Calculated properties

| Compound | Space group | Case | Theory | Remark | Result | experiment |
|---|---|---|---|---|---|---|
| Zn6PbS6Se | R3m, No. 160 | - | r2SCAN meta-GGA | doubtful: the gap is so narrow that the bands may be crossed or inverted | theoretical direct band gap 1.199 eV | - |
| SrAl2Te4 | I422, No. 97 | - | rVV10 | - | theoretical direct band gap 1.300 eV | - |
| CdIn4P4Se | R3m | +2.4% shear strain between [1-100] and [11-20] | TASK | - | theoretical direct band gap 1.455 eV | - |
| NaSrSb | F-43m, No. 216 | - | HSE06 hybrid DFT | - | theoretical direct band gap 2.229 eV | - |
| phosphorus | Amm2, No. 38 | (001) biaxial strain, ε = +2% | r2SCAN+D3(BJ) | - | theoretical direct band gap 1.205 eV | unstrained P (black phosphorus (orthorhombic, layered), Cmce): band gap = 0.26 eV (77 K, scanning tunnelling spectroscopy) |
| B4 magnesium selenide | - | (10-10) biaxial strain, ε = -3% | r2SCAN+rVV10 | - | theoretical direct band gap 3.308 eV | unstrained MgSe (zincblende, F-43m): band gap = 4.0 eV |
| Sr3Sc2O5S | P4/mmm | - | B3PW91 | - | theoretical direct band gap 5.058 eV | - |
| cesium lithium sulfate | F-43m, No. 216 | - | B1WC | - | theoretical direct band gap 7.049 eV | - |
| aluminum antimonate | Cmmm, No. 65 | - | HSE06 hybrid DFT | - | theoretical direct band gap 3.745 eV | - |
| ScAlN2 | R-3m | -2.4% uniaxial strain along [11-20], other dimensions held | r2SCAN meta-GGA | - | theoretical direct band gap 2.960 eV | - |
| AgAuCuTaTe4 | P222, No. 16 | - | HISS | - | theoretical direct band gap 2.324 eV; directional harmonic mean hole mass ⟨1/mh*⟩⁻¹ 0.449 mₑ | - |
| Al3NAs2 | I-4m2 | at 12 GPa | AK13 | - | theoretical direct band gap 1.288 eV | - |
| Sc5Al3N8 | P4mm, No. 99 | - | HSE06 hybrid DFT | - | theoretical direct band gap 1.273 eV | - |
| Ba2LaNbO6 | C2/m, No. 12 | uniaxially strained by +1% along [100] | LC-ωPBE | - | theoretical direct band gap 10.14 eV; strain energy per atom 0.819 meV atom⁻¹; tension-positive uniaxial stress 1.635 GPa | - |
| GaAl3BAs5 | R3m | -0.75% biaxial strain in the (0001) plane | DD-r2SCANH+SOC | - | theoretical direct band gap 0.942 eV | - |
| Pb2HfSnO6 | Imm2, No. 44 | with the lattice vectors of Pb2HfTiO6 | HSE06 hybrid DFT | - | theoretical direct band gap 3.018 eV | - |